r2SCAN run on MgMn6Sn6 in P6/mmm, #191 finished: maximum magnetic moment on an individual atom = 3.68 Bohr magnetons, spontaneous magnetization = 0.00 T, modulus of the electron spin polarization P(EF) = 0.00 %, energy of the lowest non-ferromagnetic order relative to the ferromagnetic state = -34 meV per magnetic atom; vs measured: ordered moment 2.32 μB (powder, for Mn, 2 K, neutron diffraction)